{"formula": "N6 Ta1 W5", "sg": "P3m1, trigonal", "xc": "MACE-MPA-0 (machine-learned potential)", "elastic modulus C44 [GPa]": 49.49, "Poisson's ratio νH in the Hill approximation": 0.375, "polycrystalline longitudinal sound velocity [km s⁻¹]": 4.273, "shear sound speed (polycrystalline) [km s⁻¹]": 1.910, "elastic Debye temperature θD [K]": 280.9}
{"formula": "Ta2NbP3", "sg": "P-62c", "xc": "PET-OMat-S (machine-learned potential)", "elastic modulus C44 [GPa]": 71.36}
{"formula": "K2Zn3N2Te", "sg": "P6/mmm", "xc": "MACE-MPA-0 (machine-learned potential)", "elastic modulus C44 [GPa]": 6.59}
{"formula": "Mg1 N1 Sb1 Si1", "sg": "P3m1, trigonal", "xc": "PBEsol", "elastic modulus C44 [GPa]": 11.93}
{"formula": "hcp Ru", "sg": "P63/mmc", "case": "at 4 GPa", "xc": "GFN1-xTB (tight binding)", "elastic modulus C44 [GPa]": 142.2, "experimental value": "Ru (P63/mmc) at ambient pressure: C44 = 181 GPa"}
{"formula": "Co6 Ta1 V1", "sg": "P-6m2, hexagonal", "xc": "SevenNet-l3i5 (machine-learned potential)", "elastic modulus C44 [GPa]": 59.30, "Poisson's ratio νH in the Hill approximation": 0.373, "polycrystalline longitudinal sound velocity [km s⁻¹]": 5.651, "shear sound speed (polycrystalline) [km s⁻¹]": 2.544, "elastic Debye temperature θD [K]": 378.4}
{"formula": "Al1 O6 Pb2 Sb1", "sg": "P4/mmm, tetragonal", "xc": "MACE-MPA-0 (machine-learned potential)", "elastic modulus C44 [GPa]": 99.23}
{"formula": "Cd2 Mg1 S4 Zn1", "sg": "P3m1, trigonal", "xc": "PET-OMat-S (machine-learned potential)", "elastic modulus C44 [GPa]": 17.50, "Poisson's ratio νH in the Hill approximation": 0.341, "polycrystalline longitudinal sound velocity [km s⁻¹]": 4.620, "shear sound speed (polycrystalline) [km s⁻¹]": 2.268, "elastic Debye temperature θD [K]": 263.2}
{"formula": "WZ InP", "xc": "PET-MAD-S 1.6+D3(BJ) (machine-learned potential)", "elastic modulus C44 [GPa]": 24.13, "Poisson's ratio νH in the Hill approximation": 0.308, "empirically estimated Vickers hardness [GPa]": 4.462, "polycrystalline longitudinal sound velocity [km s⁻¹]": 4.725, "shear sound speed (polycrystalline) [km s⁻¹]": 2.488, "elastic Debye temperature θD [K]": 281.9, "experimental value": "InP (F-43m): longitudinal speed of sound = 5.13 km/s, Debye temperature = 321 K; InP (zincblende, F-43m): Poisson's ratio = 0.37 (single crystal, 300 K, stress and strain within (111) plane, derived from measured elastic constants, ultrasound velocity), hardness = 520 kgf/mm², transverse speed of sound = 3.103 km/s (300 K, one of two shear modes)"}
{"formula": "As1 Li1", "sg": "P4/mmm, tetragonal", "xc": "PET-OMAD-S (machine-learned potential)", "elastic modulus C44 [GPa]": 11.63, "Poisson's ratio νH in the Hill approximation": 0.341, "polycrystalline longitudinal sound velocity [km s⁻¹]": 4.485, "shear sound speed (polycrystalline) [km s⁻¹]": 2.203, "elastic Debye temperature θD [K]": 294.2}
{"formula": "Cl1 Mg1 N3 Zr2", "sg": "P4/mmm, tetragonal", "xc": "PET-OMAD-S (machine-learned potential)", "elastic modulus C44 [GPa]": 43.06, "Poisson's ratio νH in the Hill approximation": 0.258}
{"formula": "AlScO3", "sg": "P3m1", "xc": "MACE-MPA-0 (machine-learned potential)", "elastic modulus C44 [GPa]": 26.82, "Poisson's ratio νH in the Hill approximation": 0.252, "polycrystalline longitudinal sound velocity [km s⁻¹]": 6.761, "shear sound speed (polycrystalline) [km s⁻¹]": 3.892, "elastic Debye temperature θD [K]": 567.2, "experimental value": "AlScO3 (Pnma): longitudinal speed of sound = 9.25 km/s (polycrystal, bulk density 4.15 g/cm3); AlScO3 (perovskite, Pnma): transverse speed of sound = 5.72 km/s (isotropic aggregate)"}